DFT results

At the PBEsol0 level, Ca2 Mn1 O3 in P-3m1, trigonal shows a magnetic moment of 0.83 μB per atom. According to DFT (PBEsol), Co1 Ni1 Pd2 in C2/m, monoclinic has a magnetic moment of 0.80 μB per atom. According to DFT-LDA, Cd2 Fe3 Si1 in R-3m, rhombohedral (+0.8% biaxial strain in the (0001) plane) has a magnetic moment of 0.87 μB per atom. According to PBEsol+SOC, Ba1 Fe1 O3 in Pm-3m, cubic (-2.25% biaxial strain in the (001) plane, other dimensions held) has a magnetic moment of 0.69 μB per atom. In experiments on unstrained Ba1 Fe1 O3 (cubic perovskite, Pm-3m), the saturation moment per atom is 0.7 μB (powder, in a saturating field, magnetisation). At the TASK level, NaLaVO4 in P4/nmm (remark: not the ground state) shows a magnetic moment of 0.14 μB per atom. At the DFT-LDA level, F6 Nb1 V1 in I4/mmm, tetragonal shows a magnetic moment of 0.00 μB per atom. At the SOGGA11 level, Fe6 Si1 Zn1 in P4/mmm, tetragonal (on the lattice of Fe6SnSi) shows a magnetic moment of 1.62 μB per atom. At the DFT-LDA level, Mn1 S6 V2 in C2/m, monoclinic shows a magnetic moment of 0.10 μB per atom. According to r2SCAN+rVV10, Al1 Co2 Ni1 in P4/mmm, tetragonal (-2% uniaxial strain along [110]) has a magnetic moment of 0.78 μB per atom. According to DFT (PBEsol), SrIrRhO6 in P312 has a magnetic moment of 0.16 μB per atom. At the DFT (r2SCAN) level, MnMgC2O6 in R-3 shows a magnetic moment of 0.50 μB per atom. According to AM05, FeCoNi3 in Cm has a magnetic moment of 1.23 μB per atom. At the WC level, Ba1 Ca1 Fe1 O5 Sr1 in Imm2, orthorhombic (remark: doubtful: the k-mesh, or the interpolation on it, may be too coarse) shows a magnetic moment of 0.31 μB per atom. According to DFT (r2SCAN), BaFe2Si2N in I4/mmm has a magnetic moment of 0.59 μB per atom. According to r2SCAN+rVV10, ZrV2TaN4 in P2/m has a magnetic moment of 0.46 μB per atom. According to HSE12s, Al1 O6 Ru1 Sr2 in Fm-3m, cubic (+0.5% biaxial strain in the (001) plane) (remark: not the ground state) has a magnetic moment of 0.30 μB per atom.